DFT results

r2SCAN predicts that TaNbMo2C2 (P3m1) has an atomic volume of 13.2 Å3/atom.
r2SCAN gives GeSi₃ (#115) (under biaxial strain of +1.5% in the (100) plane) a ΔE vs. the undeformed cell of 5.997 meV per atom and an average in-plane stress (tensile positive) of 3.066 GPa.
PBE predicts that an ultrathin sheet of InGaSe₂ has a computed direct gap Eg,dir of 1.478 eV.
GFN1-xTB (tight binding) gives InGaAlP₃ (#156) (strained +3% in shear between [0001] and [11-20]) a ΔE vs. the undeformed cell of 1.864 meV per atom and a shear stress of 0.862 GPa.
LDA predicts that an ultrathin sheet of HfZrSe₄ (under an in-plane biaxial strain of +3%) has a computed direct gap Eg,dir of 0.639 eV.
HSEsol predicts that an ultrathin sheet of Hf₄SnPtS₁₂ has a computed E_gap of 2.10 eV.
PET-MAD-S 1.6 (machine-learned potential) gives a sheet of PbHgSe2 (-0.75% biaxial strain in its plane) (remark: without LO-TO splitting) a highest optical phonon frequency at Γ of 178 cm^-1.
PBEsol+SOC gives W₂Pt (#225) (lattice fixed to that of W₂Ni) a D(E) averaged from about 0.2 eV below to about 0.2 eV above EF of 0.949 states/eV per atom and a mean carrier speed at the Fermi energy of 5.082 10⁵ m/s.
MACE-MPA-0 (machine-learned potential) predicts that Pd₂Ni₅ (#71) has an atomic volume of 12.3 Å3/atom.
rev-vdW-DF2 predicts that In2AlSb3 (I-4m2) (+1% biaxial strain in the (001) plane) has an atomic volume of 34.6 Å3/atom.
PET-OMAD-S (machine-learned potential) gives La2NP (R-3m) a G_Hill of 27.70 GPa, a polycrystalline Young's modulus (Hill) of 75.31 GPa, a single-crystal elastic constant C11 of 117.4 GPa, a single-crystal elastic constant C12 of 83.91 GPa, a single-crystal elastic constant C13 of 70.36 GPa and a single-crystal elastic constant C33 of 120.4 GPa.
PBEsol gives Zr2CS MAX phase (P63/mmc) an atomic volume of 15.0 Å3/atom. Experiment gives it a volume of 15.12 Å³/atom (diffraction).
PBEsol gives an ultrathin sheet of Ga₃As₂N (lattice fixed to that of Ga₃P₂N) an ionization potential of 4.68 eV.
PBEsol gives In2Si2O7 (C2/m) (+2% biaxial strain in the (001) plane, other dimensions held) a CBM effective mass of 0.34 m0.
PET-OMat-S (machine-learned potential) gives LaNiGa₂ (#65) (ε_[010] = +3.6%, uniaxial) an atomic volume of 20.3 Å3/atom.
EAM (force field) gives Fe₆Co₅Ni (#65) (+2% biaxial strain parallel to (100), zero out-of-plane strain) a ΔE vs. the undeformed cell of 10.11 meV per atom and an average in-plane stress (tensile positive) of 6.864 GPa.
PBE+U gives LiNi2AlO4 (P4/nmm) a net magnetization of 0.00 μB/atom.
r2SCAN predicts that Sr₂ZrRuO₆ (#87) (under biaxial strain of +1.2% in the (001) plane) has a D(E) averaged from about 0.2 eV below to about 0.2 eV above EF of 0.281 states/eV per atom, a spin polarization near EF of -100 %, a maximum local spin moment of 1.465 μB, a ΔE vs. the undeformed cell of 3.352 meV per atom and an average in-plane stress (tensile positive) of 3.748 GPa.
PBEsol gives an ultrathin sheet of SbNbTe₄ (uniaxial strain of +1% in the sheet plane, transverse to the shortest primitive vector) (remark: doubtful) an electron work function of 4.40 eV.
PBE gives SiC (#166) (+1.6% [11-20] uniaxial strain, lateral dimensions fixed) a ΔE vs. the undeformed cell of 3.927 meV per atom and an applied uniaxial stress (σ > 0 for tension) of 6.980 GPa.
PET-OMat-S (machine-learned potential) gives InGaMgO4 (R3m) (-1.5% biaxial strain in the (0001) plane) a ΔE vs. the undeformed cell of 4.458 meV per atom and an average in-plane stress (tensile positive) of -4.034 GPa.
r²SCAN+SOC gives HfTiN₂ (#187) (remark: doubtful) a mean carrier speed at the Fermi energy of 4.110 10⁵ m/s.
LDA predicts that Sr₃HfTi₂O₉ (#164) (remark: doubtful: it includes the strain energy of another functional's geometry) has an E_form of -3.57 eV/atom.
SCAN predicts that Pb₂ZrTiO₆ (#123) (remark: doubtful) has a CBM effective mass of 0.81 m0.
LAK gives Ta2NbCN2 (Amm2) a D(E) averaged from about 0.2 eV below to about 0.2 eV above EF of 0.213 states/eV per atom.
SevenNet-0 (machine-learned potential) predicts that GaZnInO₄ (#160) has an atomic volume of 12.2 Å3/atom.
PBEsol gives Cu₅NiSn₂ (#6) (ε_[001] = -0.8%, uniaxial) an atomic volume of 13.5 Å3/atom.
PBE predicts that VMoC₂ (#166) (remark: doubtful: it includes the strain energy of another functional's geometry) has an E_form of -0.20 eV/atom.
revPBE predicts that ReFeB₈ (#12) has a D(E) averaged from about 0.2 eV below to about 0.2 eV above EF of 0.238 states/eV per atom.
PBE gives PbMg₃S₄ (#160) (under 6 GPa pressure) a computed E_gap of 1.35 eV.
PET-OMAD-S (machine-learned potential) predicts that BaSrPd₄Sb₄ (#12) (remark: without LO-TO splitting) has a highest optical phonon frequency at Γ of 190 cm^-1.
PBEsol gives Hg2PBr (R3m) a D(E) averaged from about 0.2 eV below to about 0.2 eV above EF of 0.137 states/eV per atom.